Calculated properties

- rhombohedral ordered Ga$_{0.25}$Al$_{0.75}$Sb (11$\bar{2}$0) (space group R3m, rhombohedral), 8.7 Å thin film: HSE06 hybrid DFT valence band maximum below the vacuum level 5.2 eV
- orthorhombic ordered GaAs$_{0.8}$Sb$_{0.2}$ (100) (space group Imm2, orthorhombic), 8.1 Å thin film: DFT (PBEsol) valence band maximum below the vacuum level 4.9 eV
- monoclinic yttrium orthoniobate (001) (space group P2/c, monoclinic), 10.5 Å thin film: DFT (PBEsol) valence band maximum below the vacuum level 7.2 eV
- wurtzite CdSe (space group P63mc), (10-10) surface, 14.9 Å film: PBE+D3(BJ) valence band maximum below the vacuum level 5.7 eV [lab value: CdSe (P63mc): ionisation energy = 6.62 eV (photoemission)]
- strontium difluoride, (110)-oriented slab, thickness ~8 Å, Ca replacing the outermost Sr atoms: HSE06@PBE valence band maximum below the vacuum level 8.7 eV
- trigonal PtK$_{2}$C$_{2}$ (11$\bar{2}$0) (space group P$\bar{3}$m1, trigonal), 5.1 Å thin film: DFT (PBEsol) valence band maximum below the vacuum level 1.4 eV
- litharge (plumbous oxide), ultrathin sheet, 3-layer: HSE06@PBE valence band maximum below the vacuum level 4.9 eV
- monoclinic GaInSeTe (space group Cm, monoclinic), ultrathin sheet, 2-layer: DFT-LDA (remark: doubtful) valence band maximum below the vacuum level 5.3 eV
- orthorhombic NaSbSeTe (space group Pmn2$_{1}$, orthorhombic), ultrathin sheet, number of layers: 1: DFT-LDA valence band maximum below the vacuum level 4.9 eV
- chalcopyrite copper gallium ditelluride (110), 6.4 Å thin film: r2SCAN meta-GGA valence band maximum below the vacuum level 5.1 eV
- cadmium(II) telluride, (10$\bar{1}$0)-oriented slab, thickness ~12 Å, Se replacing the outermost Te atoms: DFT-LDA valence band maximum below the vacuum level 5.7 eV
- orthorhombic Al$_{2}$BaSi$_{2}$ (010) (space group Pnma, orthorhombic), 4.3 Å thin film: DFT (PBE) valence band maximum below the vacuum level 3.6 eV